Computed values

r²SCAN+rVV10 run on monoclinic Tl₄GeS₄ in No. 9 finished: pressure derivative of the band gap = -100 meV/GPa, calculated bandgap volume deformation potential α_V = 2.31 eV, calculated volume deformation potential of the minimum direct band gap = 2.63 eV, K = 23.1 GPa
r²SCAN run on Yb2Sn2O7 in Fd-3m finished: pressure derivative of the band gap = 5.8 meV/GPa, calculated bandgap volume deformation potential α_V = -1.08 eV, calculated volume deformation potential of the minimum direct band gap = -1.08 eV, d ln M/d ln V = 0.04, K = 186 GPa; vs lab value: bulk modulus 192 GPa (polycrystal, ultrasonic resonance)
r²SCAN+rVV10 run on BaIn2Te4 in Cccm finished: pressure derivative of the band gap = -51.5 meV/GPa, calculated bandgap volume deformation potential α_V = 1.21 eV, calculated volume deformation potential of the minimum direct band gap = 0.63 eV, K = 23.5 GPa
r²SCAN+rVV10 run on trigonal KYMgBr₆ in No. 163 finished: pressure derivative of the band gap = -29.3 meV/GPa, calculated bandgap volume deformation potential α_V = 0.46 eV, calculated volume deformation potential of the minimum direct band gap = 0.25 eV, K = 15.6 GPa